Calculated properties

With PBEsol, we obtain for a two-dimensional crystal of CdSeMoO6 (under an in-plane biaxial strain of -1.5%) an electron affinity of 5.10 eV. Calculations on Ga4As3P in Cm, No. 8 (-2% isotropic strain within the (001) plane) with PBEsol yield a volume of 21.4 Å³/atom. Calculations on pyrochlore Bi2Sn2O7 in Fd-3m, No. 227 with SCAN yield a calculated band gap of 3.01 eV. When Bi2Sn2O7 (phase not stated) is measured, the optical gap is 2.75 eV (Tauc plot, hydrothermal powder, UV-vis diffuse reflectance). With MACE-MPA-0 (machine-learned potential), we obtain for CeNO4 in Cmcm (+1.5% uniaxial strain along [100]) an energy relative to the unstrained cell of 0.376 meV/atom and a uniaxial stress, positive in tension of 0.427 GPa. With PET-OMat-S (machine-learned potential), we obtain for NiCdPb8 in C222, No. 21 (remark: without LO-TO splitting) a highest zone-center phonon frequency of 141 cm-1. Calculations on Cd4SSe2Te in Pm, No. 6 (-1% isotropic strain within the (001) plane) with PBEsol yield an energy relative to the unstrained cell of 1.440 meV/atom and a mean in-plane stress, positive in tension of -0.684 GPa. Calculations on YSc2In3N6 in C2/m, No. 12 (uniaxially strained by +1.6% along [010], zero transverse strain) with PBEsol yield a mean distance to the nearest neighbour of 2.261 Å, a shortest distance from Y to its first shell of neighbours of 2.353 Å and a longest distance from Y to its first shell of neighbours of 2.407 Å. Calculations on InGaN2 in P4/mmm, No. 123 with PBEsol yield a bulk modulus of 193 GPa. Calculations on Sr3EuSi8 in R32, No. 155 with SevenNet-0 (machine-learned potential) yield an elastic constant C11 of 72.95 GPa, an elastic constant C12 of 54.73 GPa, an elastic constant C13 of 47.94 GPa, an elastic constant C33 of 85.89 GPa and an elastic constant C44 of 4.91 GPa. Calculations on Ag2In in P6_3/mmc, No. 194 with AM05 yield a density of states within about 0.2 eV of the Fermi level of 0.227 states/eV per atom. With PBEsol, we obtain for InAlPSb in Pmm2 (at 1 GPa) a longest distance from In to its first shell of neighbours of 3.228 Å and a change in volume of -1.441 %. With PBEsol, we obtain for Ga5AlN5P in P3m1, No. 156 (+0.75% shear deformation between [1-100] and [11-20]) a mean distance to the nearest neighbour of 1.970 Å, a shortest distance from Al to its first shell of neighbours of 1.897 Å and a longest distance from Al to its first shell of neighbours of 1.962 Å. With HSE06, we obtain for Ag2BiAsS4 in C2/m, No. 12 a calculated smallest direct gap of 0.938 eV. Calculations on B82 Ni2In with MACE-MPA-0 (machine-learned potential) yield a volume of 14.1 Å³/atom. Measurements on Ni2In (P63/mmc) find a volume of 13.56 Å³/atom (diffraction). Calculations on CdF2 in P3121 with HSE06@PBE yield a calculated band gap of 4.31 eV. In the lab, CdF2 (Fm-3m) shows a band gap of 8.0 eV (approximate value). Calculations on BiSb in R3m, No. 160 with PET-OMAD-S (machine-learned potential) yield a lowest optical phonon at the zone centre (negative if imaginary) of 82.55 cm⁻¹.